Cr₆SnP [Pm3̄, cubic] was studied in HSEsol, where its bulk modulus B_0 equals 214 GPa.

Within rev-vdW-DF2, SbS₂ [C2/m, monoclinic] (-3% biaxial strain in the (001) plane) is found to have a m_e* of 0.30 m0.

Within HSE06+BSE, H2ZnF4 [C2/m] is found to have a binding energy E_b of the lowest-energy direct exciton of 2.001 eV and a refractive index at λ = 589 nm from the Bethe–Salpeter equation of 1.532.

Within r2SCAN meta-GGA, PbSnSb₂O₈ [C2/m, monoclinic] is found to have a m_e* of 2.20 m0.

Ca [I4/mmm] was studied in MEAM (force field) (remark: doubtful), where its cell volume per atom equals 43 Å^3/atom. In the lab, Ca (Fm-3m) shows a volume of 43.63 Å³/atom (299 K, diffraction).

Ca₂ScPd₄Ge₃ [P4̄m2, tetragonal] was studied in MACE-MPA-0 (machine-learned potential), where its isotropic shear modulus μ (Hill approximation) equals 22.73 GPa, its VRH Young's modulus equals 62.15 GPa, its elastic tensor component C11 equals 97.75 GPa, its elastic tensor component C12 equals 56.04 GPa, its elastic tensor component C13 equals 72.37 GPa and its elastic tensor component C33 equals 115.8 GPa.

Ag [Im-3m] was studied in DFT-LDA, where its cell volume per atom equals 16 Å^3/atom. In experiments on Ag (Fm-3m), the volume is 17.06 Å³/atom (diffraction).

Within r2SCAN meta-GGA, Fe3Co4Mn3 [P3m1] is found to have a net magnetic moment μ of 2.7 μB per atom.

Within HLE17, AgInSe₂ [P4₂/m, tetragonal] is found to have a calculated E_g of 2.9 eV. In experiments on AgInSe2 (chalcopyrite, I-42d), the band gap is 1.24 eV (direct).

Within r2SCAN meta-GGA, WMoAuAl₅ [Pmm2, orthorhombic] is found to have a density ρ of 8.410 g/cm^3, an average nearest-neighbor distance of 2.645 Å, a lattice parameter a of 3.728 Å, a cell length b of 3.737 Å, a unit-cell edge length c of 8.669 Å and an average distance from the W site to its 12 nearest neighbors of 2.789 Å.

Within DFT-LDA, Ti2SiN [R-3m] is found to have a calculated E_g of 0.0 eV.

Within HSE12s, MgMnRu₂ [R3̄m, rhombohedral] is found to have a DOS within ~0.4 eV of E_F of 0.499 states/eV per atom, a spin polarisation near the Fermi level of -50.11 % and a largest atomic spin magnetic moment of 4.420 μ_B.

K₄NaLiB₂P₄ [Cm, monoclinic] was studied in HSE06 hybrid DFT, where its calculated lowest direct band-gap energy E_dir equals 2.648 eV and its median optical excitation energy equals 5.067 eV.

Within DFT (PBEsol), FeIr₄Al₃ [P4/mmm, tetragonal] is found to have a formation energy per atom of -0.7 eV atom⁻¹.

Rh₃Cu₅ [I4̄m2, tetragonal] was studied in DFT (PBEsol), where its density ρ equals 10.58 g/cm^3, its average nearest-neighbor distance equals 2.562 Å, its lattice parameter a equals 3.651 Å, its unit-cell edge length c equals 14.75 Å and its average distance from the Cu site to its 12 nearest neighbors equals 2.588 Å.

Ti₂Ir₃Ni₂Al₃ [P4mm, tetragonal] was studied in DFT-LDA, where its DOS within ~0.2 eV of E_F equals 0.691 states/eV per atom.

Sr₂MnWO₆ [P2₁/c, monoclinic] (+2.4% biaxial strain in the (100) plane, other dimensions held) was studied in PBEsol+DMFT (remark: not the ground state), where its calculated E_g equals 2.8 eV.

Within HSE06+D3, C₁₃H₁₀N₄O₅ [C2, monoclinic] is found to have a shortest C–neighbor distance in the first coordination shell of 1.079 Å and a distance from C to its farthest first-shell neighbor of 1.455 Å.

SnSi₅C₂ [Pmm2, orthorhombic] was studied in PET-OMAD-S (machine-learned potential) (remark: without LO-TO splitting), where its maximum zone-center phonon frequency (no LO-TO splitting) equals 934 cm^-1.

Within DFT (PBEsol), Y₆Te₂S [C2/m, monoclinic] (remark: doubtful: the cell's symmetry or starting geometry may have kept it from a lower structure) is found to have a formation energy per atom of -1.0 eV atom⁻¹.

Sn₃Pb₃S₂Te₄ [Pm, monoclinic] was studied in DFT (PBEsol), where its density ρ equals 7.227 g/cm^3, its average nearest-neighbor distance equals 2.946 Å, its lattice parameter a equals 7.564 Å, its cell length b equals 4.378 Å, its unit-cell edge length c equals 10.77 Å and its lattice parameter β (conventional cell) equals 90.31 °.

Nb₄InAlC₂ [P6̄m2, hexagonal] was studied in r2SCAN meta-GGA, where its density ρ equals 7.348 g/cm^3, its average nearest-neighbor distance equals 2.377 Å, its lattice parameter a equals 3.142 Å, its unit-cell edge length c equals 14.21 Å and its average distance from the Nb site to its 3 nearest neighbors equals 2.185 Å.

Within HISS, Ti₂W₁₀Al₃Cu [Fmm2, orthorhombic] (+4.5% biaxial strain in the (001) plane, other dimensions held) is found to have a calculated E_g of 0.0 eV.

Within DFT-LDA, C₁₀H₅FN₂ [P1̄, triclinic] (at 1.5 GPa) is found to have a cell volume per atom of 9 Å^3/atom. In the lab, C10H5FN2 (P-1) at ambient pressure shows a volume of 11.77 Å³/atom (293 K, diffraction).